GaAl3B2N6 [Cm] / PBE0@PBE / calculated largest energy gap near the Fermi level: 6.078 eV / calculated energy separation between the highest filled and lowest empty states: 6.078 eV
Ge3N4 [I-43d] / PBEsol / calculated largest energy gap near the Fermi level: 1.527 eV / calculated energy separation between the highest filled and lowest empty states: 1.527 eV
ordered Mo0.5W0.5S2 [P-6m2] / r2SCAN / calculated largest energy gap near the Fermi level: 0.921 eV / calculated energy separation between the highest filled and lowest empty states: 0.921 eV; vs experimental value: Mo0.5W0.5S2 (alloy, P63/mmc): band gap 1.4 eV (photoluminescence at ambient conditions)
ZnSiO3 [Cm], neutral Zn vacancy defect (VZn) (4-fold site), cell size N_atoms = 40 / PBE (remark: doubtful: the cells may differ in a second way, such as a distortion that only some of them made, so their differences needn't come from the stated change) / calculated largest energy gap near the Fermi level: 1.449 eV / calculated energy separation between the highest filled and lowest empty states: 1.449 eV